Computed values

Experimentally, Co3S4 (Fd-3m) has a volume of 14.91 Å³/atom (diffraction). spinel tricobalt tetrasulfide was studied in PBE, where its volume equals 14.3 Å^3/atom.
Sn3Ge4Si3 (R3m, rhombohedral) (+1.8% shear strain between [1-100] and [0001]) was studied in PBEsol, where its avg. NN distance rNN equals 2.499 Å, its d_min(Si–first shell) equals 2.383 Å and its longest center-to-vertex distance in the Si coordination polyhedron equals 2.594 Å.
Within PBE, CoCu2Al3 (P4/mmm, tetragonal) is found to have a net magnetic moment μ of 0.08 Bohr magnetons per atom.
vanadium pentasulfide (V2S5) (I4/mmm, tetragonal) was studied in PBE, where its mean density of states in a window of roughly ±0.2 eV centred on EF equals 0.672 states/eV per atom.
strontium subnitride (Sr2N) (R-3m, rhombohedral) was studied in LAK, where its volume equals 30.4 Å^3/atom.
Within PBEsol, HfZrGe4Si2O16 (C2/m, monoclinic) (-0.75% biaxial strain in the (001) plane) is found to have a longest center-to-vertex distance in the Ge coordination polyhedron of 1.914 Å and a relative change in the (001) interplanar spacing of 0.811 %.
Ga4SeS3 (Pm, monoclinic) was studied in PBEsol, where its lowest q = 0 optical phonon frequency ν_opt (minus sign if imaginary) equals 61.28 1/cm.
Pb2SSe (P4/mmm, tetragonal) was studied in LAK, where its volume equals 29.7 Å^3/atom.
Within PBE+D3(BJ), TlInNP (R3m) (at 3 GPa) is found to have an electronic DOS g(EF) of 0.189 states/eV per atom.
Within PBEsol, Ba2SrHf3O9 (Cmmm) (at 5 GPa) is found to have a computed lowest direct bandgap of 3.800 eV.
TiMo (Cmmm, orthorhombic) (at 4 GPa) was studied in LDA, where its computed bandgap equals 0.00 eV.
Within PET-MAD-S 1.6 (machine-learned potential), Sn3C2Ge (I-4m2, tetragonal) is found to have a formation energy of 0.59 eV atom⁻¹.
Within PBEsol, orthorhombic lanthanum dititanate (Cmc2_1, orthorhombic) (+3% biaxial strain in the (001) plane) (remark: doubtful) is found to have a hole effective mass mh* harmonically averaged over directions of 1.105 m_e.
Within LDA, Ta3W2Al5 (P4/mmm, tetragonal) is found to have a volume of 15.6 Å^3/atom.
InBN2 (P3m1, trigonal) was studied in SCAN, where its volume equals 10.4 Å^3/atom.
Within r²SCAN, SrCu2Sb2 (P-3m1) is found to have a mean density of states in a window of roughly ±0.2 eV centred on EF of 0.463 states/eV per atom.
Within PBE, Sc5InN6 (C2/m) (+0.5% biaxial strain in the (001) plane) is found to have a cell parameter a of 16.76 Å, a lattice parameter b of 3.240 Å, a c lattice constant of 5.562 Å, a theoretical density of 4.940 g cm⁻³, an avg. NN distance rNN of 2.248 Å and a d_min(In–first shell) of 2.334 Å.
HfZr2TiO8 (I-42m, tetragonal) (-3% biaxial strain in the (110) plane, other dimensions held) was studied in PBEsol, where its computed bandgap equals 3.42 eV.
LaYAlGaO6 (R3) (+3% biaxial strain in the (0001) plane, other dimensions held) was studied in PBEsol, where its computed bandgap equals 3.61 eV.
K4CuAgP2 (C2/m, monoclinic) (+0.5% biaxial strain in the (100) plane) was studied in PBE, where its CBM effective mass equals 0.39 m_e.
rhenium ditelluride (ReTe2) (Pa-3, cubic) was studied in PW91, where its net magnetic moment μ equals 0.27 Bohr magnetons per atom.
SbTaS2Se2 (P-6m2, hexagonal) (+0.5% uniaxial strain along [11-20]) was studied in vdW-DF-C09, where its mean density of states in a window of roughly ±0.2 eV centred on EF equals 0.612 states/eV per atom.
RbFeGeO4 (Pnma, orthorhombic) was studied in PBE+U, where its formation energy equals -1.99 eV atom⁻¹.
Within GW (G0W0 from PBE), BiSbO4 (Cmmm) (+1.6% uniaxial strain along [001]) is found to have a computed bandgap of 1.57 eV.